Computed values

MACE-MPA-0 (machine-learned potential) predicts that Sn₂Ga₂Ni₃ (space group Cm) (remark: without LO-TO splitting) has a maximum zone-center phonon frequency (no LO-TO splitting) of 236 cm⁻¹. SevenNet-0 (machine-learned potential) gives SiGeO₄ (space group Cmmm) a volume of 8.9 A^3/atom. vdW-DF-cx gives HfPbO₃ (space group P4mm) a ΔHf of -2.77 eV per atom. DFT (r2SCAN) gives PbSi₅Ge₄C₂ (space group Cm) ((001) biaxial strain, ε = +1.5%) a distance from lead to the furthest atom in its first coordination sphere of 2.668 angstrom and a relative change in the (001) interplanar spacing of -0.614 %. PET-OMat-S+D3(BJ) (machine-learned potential) gives W₂Se₃Te (space group Pmc2₁) a bulk modulus of 53 GPa. DFT (PBE) gives Na2OsSe4 (space group P-62m) a volume of 22.5 A^3/atom. DFT (LDA) predicts that a sheet of WSnS4 has a mean density of states in a window of roughly ±0.2 eV centred on EF of 0.357 states/eV per atom. vdW-DF-C09 gives Pb2NbSnS6 (space group P4/mmm) a mean density of states in a window of roughly ±0.2 eV centred on EF of 0.205 states/eV per atom. DFT (PBEsol) gives Mg₃Al₃InSc₂O₁₂ (space group Cm) ((001) biaxial strain, ε = +0.5%) (remark: doubtful) a harmonic mean of the directional hole effective masses of 2.351 m_0. LAK predicts that Pt₂ThSi₂ (space group I4/mmm) ((100) biaxial strain, ε = -2.4%) has a mean density of states in a window of roughly ±0.2 eV centred on EF of 0.420 states/eV per atom. HSE06@PBE predicts that M'-YTaO4 (space group P2/c) (+1.6% biaxial strain in the (001) plane) has a theoretical lowest direct band-gap energy E_dir of 6.281 eV. Measurements on unstrained YTaO4 (C2/c) find an optical gap of 5.0 eV (single crystal, absorption edge from Tauc plots of polarized transmittance). DFT (PBEsol) gives Cu3Au-type Pt₃Ti ((001) biaxial strain, ε = +2.4%) a lowest zone-center optical phonon frequency (negative if imaginary) of 84.57 cm⁻¹. DFT (r2SCAN) gives wurtzite SiGe (space group P63mc) (remark: doubtful: it includes the strain energy of another functional's geometry) a ΔE relative to I-4m2 of -404.7 meV atom⁻¹. DFT (LDA) predicts that TaAlO₄ (space group Cmmm) (+5.4% [100]/[001] shear strain) has a theoretical VBM–CBM gap of 1.73 eV. DFT (PBEsol) predicts that Al₅In₂P₇ (space group I-4m2) (in the unit cell of In₂Al₅As₇) has a theoretical lowest direct band-gap energy E_dir of 1.371 eV. DFT (PBEsol) predicts that Ga₂ZnS₄ (space group Fd-3m) has a volume of 18.3 A^3/atom. DFT (PBEsol) predicts that BiInNi₂ (space group P4mm) (at 4 GPa) has a volume strain εV of -3.478 %. MACE-MPA-0 (machine-learned potential) gives MoSi₃C₄ (space group Cm) (ε_[001] = -2%, uniaxial) a volume of 10.9 A^3/atom. rev-vdW-DF2 gives MoSn2S3Se3 (space group Cm) a ΔHf of -0.42 eV per atom. DFT (PBEsol) predicts that monoclinic HfO₂ (space group P2₁/c) ((001) biaxial strain, ε = -3%) has a distance from hafnium to the furthest atom in its first coordination sphere of 2.268 angstrom and a relative change in the (001) interplanar spacing of 3.148 %. DFT (PBEsol) predicts that RhHfGe (space group P-62m) ((0001) biaxial strain, ε = -1%) (remark: doubtful) has an energy difference ΔE with respect to the unstrained lattice of 2.066 meV atom⁻¹. DFT (LDA) gives TiVSn2S8 (space group C2/m) a mean density of states in a window of roughly ±0.4 eV centred on EF of 0.427 states/eV per atom, a degree of spin polarisation around EF of 30.00 % and a max. atomic spin moment ms of 0.801 μ_B. SevenNet-0 (machine-learned potential) predicts that Ru₂SrBaO₆ (space group Amm2) has a volume of 13.2 A^3/atom. GW (G0W0@PBE) predicts that rhombohedral TiBaO₃ (at 4 GPa) has a theoretical VBM–CBM gap of 3.96 eV. Experiment gives TiBaO3 (P4mm) at ambient pressure a band gap of 3.4 eV (bulk).